First-principles data

formula & symmetry & case & method & remark & result & observed \\
\hline
Ge3Bi2Te6 & R3m, #160 & at 0.5 GPa & r²SCAN+rVV10 & - & volume per atom 30.1 Å^3/atom & Ge3Bi2Te6 (R3m) at ambient pressure: volume 28.37 Å³/atom (diffraction) \\
SrCo2NiF8 & P2/m, #10 & - & HISS & not the ground state; doubtful & conduction-band effective mass 2.99 m_e & - \\
FeAlSn & I4mm, #107 & on the lattice of FeAlGe & r²SCAN+SOC & - & density of states N(E) averaged over approximately E_F ± 0.2 eV 0.141 states/eV per atom; maximum site-projected spin moment 1.212 Bohr magnetons; largest orbital moment magnitude on any atom 0.030 Bohr magnetons & - \\
LiCuAg3Zn4 & Imm2, #44 & +1.5% biaxial strain in the (010) plane & optB88-vdW & - & density of states N(E) averaged over approximately E_F ± 0.2 eV 0.271 states/eV per atom & - \\
Fe2AuPdNi4 & P4/mmm, #123 & - & GGA-PBEsol & without LO-TO splitting & highest optical phonon frequency at Γ 252 cm^-1 & - \\
MgFe2Pd9 & I4/mmm, #139 & - & r²SCAN & - & heat of formation -0.26 eV/atom & - \\
Ni4Cu3 & I4/mmm, #139 & +1.5% biaxial strain in the (001) plane, other dimensions held & EAM (force field) & - & energy difference ΔE with respect to the unstrained lattice 5.440 meV atom⁻¹; mean in-plane stress σ_∥ (positive = tensile) 4.894 GPa & - \\
Mg2GeSe4 & Fd-3m, #227 & - & GGA-PBEsol & without LO-TO splitting & highest optical phonon frequency at Γ 308 cm^-1 & - \\
TaIr & Pm-3m, #221 & - & vdW-DF3-opt1 & - & density of states N(E) averaged over approximately E_F ± 0.2 eV 1.331 states/eV per atom; Fermi velocity averaged over the Fermi surface 4.849 10⁵ m/s & - \\
Si2H2Cl4 & P21/c, #14 & +0.5% uniaxial strain along [001] & MS-PBEl & doubtful & conduction-band effective mass 2.02 m_e & - \\
Tl2TeCl4Br2 & I4/mmm & - & LAK & - & directional harmonic mean hole mass ⟨1/m_h*⟩⁻¹ 1.554 m_e & - \\
Au6InSb & I4/mmm & - & LDA & - & heat of formation -0.06 eV/atom & - \\
Ti2PdNi3Al2 & P3m1, #156 & - & GGA-PBEsol & - & density of states N(E) averaged over approximately E_F ± 0.2 eV 0.708 states/eV per atom & - \\
MgMn2GeO6 & R3, #146 & - & r²SCAN & not the ground state & net magnetization 0.80 Bohr magnetons per atom & - \\
B2 NiTi & - & at 16 GPa & r²SCAN & - & cell length a 2.912 Å; crystallographic density D_x 7.165 g/cc; mean distance to the closest neighbouring atom 2.522 Å; minimum distance from Ti to its nearest neighbors 2.522 Å; longest Ti–neighbour distance in the first coordination sphere 2.522 Å; volume change -7.544 % & NiTi (austenite, Pm-3m) at ambient pressure: density 6.45 g/cm³; NiTi (B2, Pm-3m) at ambient pressure: a = 3.01 Å (approximate value, 50 at.% Ni) \\
Mn3Cu2IrSi6 & C2/m, #12 & - & SevenNet-0 (machine-learned potential) & - & heat of formation -0.24 eV/atom & - \\